First-principles data

compound; symmetry; case; method; result; expt.
CuRbO; I4/mmm; relaxed from I4/mmm; r2SCAN meta-GGA; "lattice constant a 9.495 Å; lattice constant c 5.824 Å; density 4.175 g/cm³; mean distance to the nearest neighbour 2.167 Å; shortest distance from Cu to another atom 1.827 Å"; a = 9.541, c = 5.812 Å (diffraction)
SnCuNi2; Ama2; (001)-plane biaxial strain: +0.5%; GGA-PBEsol; "density of states within about 0.2 eV of the Fermi level 0.587 states/eV per atom; energy relative to the unstrained cell 0.528 meV/atom; mean in-plane stress, positive in tension 1.256 GPa"; -
Ti4In2CN; P-3m1; -; PET-OMat-S (machine-learned potential); volume 15 Å³/atom; -
ScTaNb2Mn2; Imm2; -3% biaxial strain in the (001) plane; SevenNet-0 (machine-learned potential); volume 16 Å³/atom; -